Simulation summary

Measurements on TiO2 (phase not stated) find a band gap of 3.0 eV (298 K).
Q: What does GGA-PBE give for TiO2 (P63/mmc)?
A: The calculated band-gap energy is 3.25 eV.

Q: What does r²SCAN give for Pt3ZrSe8 (P2/m) (+0.8% biaxial strain parallel to (001))?
A: The near-Fermi-level density of states (DOS, window half-width ≈ 0.4 eV) is 0.210 states/eV per atom.

As measured, LiCl (P63mc) has a = 3.852, c = 6.118 Å (film, 223 K, powder X-ray diffraction). As measured, LiCl (rock salt, Fm-3m) has a density of 2.068 g/cm³ (295 K, X-ray density).
Task: estimate the GGA-PBEsol result for LiCl (P63mc).
Answer: mass per unit volume 1.718 g/cm³, mean distance to the closest neighbouring atom 2.369 Å, lattice parameter along the a axis 3.910 Å, c lattice constant 6.192 Å and mean Li-site bond distance (CN = 4) 2.371 Å

Q: What does MACE-MPA-0 (machine-learned potential) give for Sn2ZnMgO6 (R3)?
A: The bulk elastic modulus is 147 GPa.

Q: What does GGA-PBEsol give for TiCO4 (Cmmm)?
A: The lowest zone-centre optic mode frequency (negative when imaginary) is -753.3 cm-1.

Q: What does PET-OMat-S (machine-learned potential) give for IrCoRuSi6 (P3m1)?
A: The lowest zone-centre optic mode frequency (negative when imaginary) is 74.63 cm-1.

Task: estimate the GGA-PBE result for Y2VN2O2 (P-6m2) (at 2.5 GPa).
Answer: average volume per atom 12.9 Å³ per atom

Task: estimate the GGA-PBEsol result for ZnMnTe2 (P-4m2) (+0.75% biaxial strain parallel to (001)).
Answer: max. atomic spin moment ms 4.014 μB, elastic strain energy 0.431 meV per atom and mean biaxial stress (tension positive) 0.330 GPa

Task: estimate the GLLB-SC result for GaCuPCl (R3m) (+4.5% strain along the [0001] axis, no transverse cell relaxation).
Answer: calculated smallest valence-to-conduction band gap at the same k-point 2.378 eV

Q: What does GGA-PBEsol give for HfSi5C5Sn (P3m1) (at a pressure of 5 GPa)?
A: The lattice parameter along the a axis is 3.121 Å, the c lattice constant is 17.84 Å, the mass per unit volume is 5.493 g/cm³, the mean distance to the closest neighbouring atom is 1.950 Å, the shortest bond length from Si to its first coordination sphere is 1.828 Å and the longest Si–X distance (X = first-shell neighbor) is 1.914 Å.

Q: What does PBE+D3(BJ) give for 1T'-TaTe2 (C2/m) (ε_[100] = +2%, uniaxial)?
A: The longest Ta–X distance (X = first-shell neighbor) is 2.893 Å and the ⟨ε⊥⟩ is -0.409 %.

Q: What does GGA-PBE give for PbGaTi6 (P-6m2) (at a pressure of 4 GPa) (remark: doubtful)?
A: The near-Fermi-level density of states (DOS, window half-width ≈ 0.2 eV) is 0.828 states/eV per atom.

Task: estimate the HSE06@PBE result for ordered W0.5Mo0.5Te2 (P-6m2) (at a pressure of 3 GPa).
Answer: calculated smallest valence-to-conduction band gap at the same k-point 1.428 eV

Q: What does LDA give for Ti2CS2 (I4/mmm) (remark: doubtful: it relaxed to a cell whose proportions differ from the given one's by over 8%)?
A: The lowest zone-centre optic mode frequency (negative when imaginary) is 136.0 cm-1.

Q: What does GGA-PBEsol give for an isolated sheet of BiGe2SbS5 (+2.25% equibiaxial in-plane strain) (remark: doubtful)?
A: The valence band maximum below the vacuum level is 5.66 eV.

Q: What does GGA-PBEsol give for NbRhSr4O8 (C2/m)?
A: The mass per unit volume is 5.749 g/cm³, the mean distance to the closest neighbouring atom is 2.111 Å, the lattice parameter along the a axis is 13.10 Å, the b-axis lattice constant is 3.989 Å, the c lattice constant is 7.812 Å and the β (conventional cell) is 107.4 degrees.